Q: What does v2-sregTM give for Cr3Si [Pm-3n] (-3.6% biaxial strain in the (110) plane)?
A: The near-Fermi-level density of states (DOS, window half-width ≈ 0.2 eV) is 0.643 states/eV per atom.

Task: estimate the DFT (LDA) result for Be3Mn3Se4Te2 [P3m1] (remark: not the ground state).
Answer: net magnetization 1.14 μB/atom

Q: What does HSE06+D3 give for AlAsGeSe [P3m1] (with the lattice vectors of AlAsSiSe) (remark: without LO-TO splitting)?
A: The highest Γ-point phonon frequency is 432 1/cm.

Q: What does RPA@PBEsol give for Fe2GaC [C2/m] (remark: not the ground state; doubtful: it includes the strain energy of another functional's geometry)?
A: The formation energy is 0.05 eV atom⁻¹.

Q: What does PET-OMAD-S (machine-learned potential) give for Be3ZnTe4 [P-43m]?
A: The frequency of the lowest Γ-point optical mode (negative values denote imaginary frequencies) is 77.85 1/cm.

Q: What does PET-OMat-S (machine-learned potential) give for β-cristobalite-type germanium dioxide [I-42d]?
A: The average lattice thermal conductivity at 300 K is 16.57 W m-1 K-1, the lattice thermal conductivity perpendicular to the c axis at 300 K is 18.15 W m-1 K-1, the c-axis lattice thermal conductivity at 300 K is 13.39 W m-1 K-1 and the mean phonon thermal conductivity κph at 300 K, excluding phonon-isotope scattering is 16.96 W m-1 K-1.
In the lab, GeO2 (P42/mnm) shows a thermal conductivity of 52.9 W/(m K) (film, 1100 nm, along c, 300 K, time-domain thermoreflectance).

Q: What does HSE06+BSE give for Mg2HfO4 [C2/m] ((100) biaxial strain, ε = -0.75%)?
A: The exciton binding energy (lowest direct state) is 0.586 eV, the lowest optically allowed excitonic transition energy is 4.986 eV and the index of refraction at 589 nm (excitons included) is 1.895.

Q: What does r²SCAN+rVV10 give for Rb2MnCl5Br [I4mm]?
A: The formation energy is -1.79 eV atom⁻¹.

Task: estimate the revTPSS result for beryllium [P63/mmc].
Answer: c-axis resistivity scaling figure of merit (ρ0λ) 23.40 10⁻¹⁶ Ω m²

Q: What does LDA (VWN) give for zinc telluride [P63/mmc]?
A: The calculated band gap Eg is 0.00 eV.
Experiment gives ZnTe (zinc blende, F-43m) a band gap of 2.25 eV.

Task: estimate the DFT-r2SCAN result for W6Pb2GeP3 [Cmm2].
Answer: Pb–neighbour distance averaged over the 14 closest atoms 3.108 Å

Task: estimate the r²SCAN+rVV10+SOC result for Ga4NP2As [Pmm2].
Answer: calculated lowest direct band-gap energy E_dir 0.551 eV